Computed values

the strontium tin titanium oxide Sr2SnTiO6 (Pmm2, #25) was studied in mBJ, where its computed energy gap equals 3.15 eV.
PtV2P2Br2 (C2/m) (-2% uniaxial strain along [100]) was studied in DFT (PBE), where its a-axis lattice constant equals 12.44 angstrom, its b lattice parameter equals 3.505 angstrom, its c equals 6.266 angstrom, its ρ_calc equals 6.493 g/cm3, its avg. NN distance rNN equals 2.404 angstrom and its shortest bond length from V to its first coordination sphere equals 2.292 angstrom.
Within HSE06@PBE, the cesium lithium tantalum oxide CsLiTa2O6 (P4/mmm, #123) (at the lattice parameters of RbLiTa2O6) is found to have a computed energy gap of 3.69 eV.
Within BLYP, PbAl2SnO6 (R3) (remark: doubtful: it includes the strain energy of another functional's geometry) is found to have a heat of formation of -2.11 eV/atom.
the sodium lanthanum hafnium oxide NaLaHf2O6 (I-42m, #121) was studied in DFT (r2SCAN), where its heat of formation equals -3.61 eV/atom.
Within DFT (PBEsol), cobalt aluminide (CoAl) (R-3m, #166) is found to have a density of electronic states g(E) within roughly 0.2 eV on either side of the Fermi level of 0.902 states/eV per atom, a mean Fermi speed of 3.323 10⁵ m/s, a degree of spin polarisation around EF of -43.16 % and a maximum local spin moment of 0.785 μ_B.
Within non-SCC DFTB (tight binding), stishovite (silica) (P42/mnm, #136) (pressure: 12 GPa) is found to have an average volume per atom of 7.3 Å³ per atom. When SiO2 (P42/mnm) at ambient pressure is measured, the volume is 7.76 Å³/atom (diffraction).
Within DFT (PBEsol), intermetallic LaIn3 (Pm-3m, #221) is found to have a VRH Poisson's ratio of 0.263, an aggregate compressional wave velocity VP of 3.648 km/s, a S-wave velocity of the polycrystalline material of 2.069 km/s and a Debye temperature from elastic constants of 231.0 K. In experiments on it, the Debye temperature is 168.5 K (calorimetric, from lattice specific heat above 20 K).
Within MACE-MPA-0 (machine-learned potential), Sc5N4P (R-3m) is found to have a bulk elastic modulus of 163 GPa.
Ge2Mg3O7 (Cmc21, #36) was studied in MACE-MPA-0 (machine-learned potential), where its average volume per atom equals 9.9 Å³ per atom.
Within DFT (r2SCAN), the iridium nickel germanide IrNiGe (Amm2, #38) is found to have an average volume per atom of 13.4 Å³ per atom.
FeCoNi2 (Pmm2) (+1% uniaxial strain along [001]) was studied in optB86b-vdW, where its density of electronic states g(E) within roughly 0.2 eV on either side of the Fermi level equals 1.042 states/eV per atom, its mean Fermi speed equals 2.599 10⁵ m/s, its degree of spin polarisation around EF equals -68.06 %, its maximum local spin moment equals 2.583 μ_B, its total energy per atom referenced to zero strain equals 0.750 meV atom⁻¹ and its uniaxial tensile stress (negative in compression) equals 2.146 GPa.
Within HSE06@PBE, ferroelectric LiTaO3 (R3c) (+0.75% uniaxial strain along [11-20]) is found to have a computed energy gap of 5.61 eV. Experiment gives unstrained LiTaO3 (R3c) a band gap of 4.7 eV.
Within DFT (PBEsol), the cadmium mercury telluride CdHg3Te4 (Cm, #8) is found to have an average volume per atom of 34.7 Å³ per atom.
the tantalum niobium phosphide TaNbP4 (Cm, #8) (uniaxially strained by +2.4% along [100]) was studied in WC, where its computed energy gap equals 0.00 eV.
the scandium aluminum nitride ScAlN2 (Pna21, #33) (-1.5% (100) biaxial strain) was studied in DFT (PBEsol), where its softest optical mode frequency at q = 0 (negative if unstable) equals 133.3 cm-1, its ⟨ε∞⟩ equals 6.006 and its isotropically averaged refractive index n(λ → ∞) equals 2.451.
intermetallic IrCu2Al6 (P2/m, #10) (pressure: 12 GPa) was studied in DFT (r2SCAN), where its density of electronic states g(E) within roughly 0.2 eV on either side of the Fermi level equals 0.285 states/eV per atom.
Within DFT (PBE), the potassium cobalt oxide KCoO4 (I41/a, #88) (at the lattice parameters of KRuO4) is found to have a net magnetization of 0.33 Bohr magnetons per atom.
PtNi3Ge4 (Pmc21) (+4.5% uniaxial strain along [100]) was studied in DFT (LDA), where its average volume per atom equals 13.7 Å³ per atom.
B2 CoFe (Pm-3m, #221) (uniaxially strained by +1.6% along [001]) was studied in DFT (LDA), where its net magnetization equals 2.13 Bohr magnetons per atom. In experiments on unstrained CoFe (Pm-3m), the saturation moment per atom is 2.5 μB (0 K).
Within DFT (r2SCAN), Cd4SSe2Te (Pm) (+1% biaxial strain in the (001) plane) is found to have a hole effective mass (harmonic mean over directions) of 0.270 mₑ, a total energy per atom referenced to zero strain of 1.064 meV atom⁻¹ and a mean biaxial stress (tension positive) of 0.692 GPa.
gamma-silicon nitride (Fd-3m, #227) was studied in GLLB-SC, where its computed smallest valence-to-conduction band gap at the same k-point equals 5.915 eV. As measured, it has a band gap of 4.8 eV (c (cubic)).
Within DFT (PBE), AgLi5O2S (P4/mmm, #123) (ε = +1.5% along [100], all other strain components zero) (remark: doubtful) is found to have an electron band mass of 0.77 mₑ.
Within MACE-MPA-0 (machine-learned potential), intermetallic Cu3Sn (Pmmn, #59) (+0.8% (001) biaxial strain) is found to have an average volume per atom of 14.5 Å³ per atom. When unstrained Cu3Sn (Pmmn) is measured, the volume is 14.05 Å³/atom (diffraction).